Compound & Space group & System & observed & Functional & Remark & Result \\
\hline
CoAgAl5 & R3m & - & - & EAM (force field) & doubtful: it relaxed to a cell whose proportions differ from the given one's by over 8%; without LO-TO splitting & highest zone-center phonon 298 cm-1 \\
YAuOS & Cmme & - & - & HSE06 hybrid DFT & - & calculated band gap 1.05 eV \\
As4 Ga5 In1 P2 & Pm & - & - & DSH & - & calculated band gap 1.48 eV \\
LuI3 & P63/m & - & LuI3 (R-3): band gap = 4.2 eV & HSEsol & - & calculated band gap 3.16 eV \\
Sr2NiO2Br2 & I4/mmm & spins ferromagnetic & - & r2SCAN+D3(BJ) & - & magnetic moment 0.17 μB/atom \\
Mo2 Nb3 W3 & Cmm2 & - & - & HSEsol & - & volume 16.0 Å³/atom \\
Co2 Ni2 Pd1 Pt5 & P2/m & uniaxial [100] strain of -2% & - & PBEsol+DMFT & - & largest lasting moment of a d shell in the paramagnet 1.397 μB; largest instantaneous moment of a d shell 1.842 μB; mass enhancement of the quasiparticles 2.407 \\
B4 Mo1 W1 & R3̄m & R3̄m ordered phase, 0% dissimilar pairs & - & PET-OMat-S (machine-learned potential) & - & volume 9.2 Å³/atom \\
P & Pm-3m & at 10 GPa & P (Cmce) at ambient pressure: volume = 19.03 Å³/atom (293 K, diffraction) & DFT-LDA & - & volume 13.1 Å³/atom \\
O8 P1 Sc2 V1 & I4̄m2 & at 3 GPa & ScV0.5P0.5O4 (alloy, I41/amd) at ambient pressure: band gap = 3.46 eV (295 K, diffuse reflectance) & r2SCAN meta-GGA & - & calculated band gap 3.20 eV \\
Ag2 Al1 Cu2 & Imm2 & uniaxial [100] strain of -2% & - & DFT (PBEsol) & - & density of states within about 0.2 eV of the Fermi level 0.269 states/eV per atom; uniaxial stress, positive in tension -0.783 GPa \\
Co5 Pd3 & R3m & at 2.5 GPa & - & DFT (PBEsol) & - & magnetic moment 1.22 μB/atom \\
cubic bismuth stannate & - & uniaxial [110] strain of +1% & - & r2SCAN meta-GGA & - & onset of strong absorption (10 per μm) 3.978 eV; reflectance at 589 nm 17.27 %; refractive index at 589 nm 2.422; extinction coefficient at 589 nm 0.000; refractive index at 193 nm 2.058; extinction coefficient at 193 nm 1.979 \\
Cd4 S5 Zn1 & I4̄m2 & - & - & BEEF-vdW & - & formation energy -0.72 eV/atom \\
IrCuC4 & Cmmm & on the lattice of IrCuO4 & - & N12 & - & density of states within about 0.2 eV of the Fermi level 0.404 states/eV per atom \\
Rh7 Ti1 & Fm3̄m & under biaxial strain of +2% in the (110) plane, other dimensions fixed & - & DFT (PBEsol) & - & energy relative to the unstrained cell 21.81 meV/atom; mean in-plane stress, positive in tension 12.11 GPa \\
uranium trisilicide & Pm3̄m & - & - & LDA (VWN) & - & density of states within about 0.2 eV of the Fermi level 0.777 states/eV per atom; mean Fermi velocity 4.348 10⁵ m/s \\
Ag1 Au1 Cs2 P2 Rb2 & C2 & sheared by +2.4% between the [010] and [100] axes & - & TASK & - & electron effective mass 0.51 m_e \\
Cr2OSeBr2 & Pmmn & at 1 GPa & - & PBEsol+DMFT & - & largest lasting moment of a d shell in the paramagnet 3.134 μB; largest instantaneous moment of a d shell 3.305 μB \\
Ba2MnO3 & P-3m1 & - & - & HSE06 hybrid DFT & doubtful: two programs disagree under PBEsol & calculated band gap 2.75 eV \\
Cu4 S1 Te5 Zr2 & Cm & +3% isotropic strain within the (001) plane & - & HSE06 hybrid DFT & - & lattice constant a 20.66 Å; lattice constant b 4.178 Å; lattice constant c 7.175 Å; density 6.007 g/cm³; mean distance to the nearest neighbour 2.563 Å; shortest distance from S to its first shell of neighbours 2.286 Å \\
Al1 Fe6 Si1 & R3̄m & - & - & DFT-LDA & doubtful: it includes the strain energy of another functional's geometry & formation energy -0.26 eV/atom \\
Si1 Ti1 V1 & P4/nmm & - & - & HSE06 hybrid DFT & doubtful: the cell is unstable against strain in DFT & elastic constant C11 185.2 GPa; elastic constant C12 228.1 GPa; elastic constant C13 93.90 GPa; elastic constant C33 389.9 GPa; elastic constant C44 110.0 GPa \\
Au1 In2 Ni2 & I4mm & - & - & HSE06 hybrid DFT & doubtful: it relaxed to a cell whose proportions differ from the given one's by over 8% & density of states within about 0.2 eV of the Fermi level 0.428 states/eV per atom \\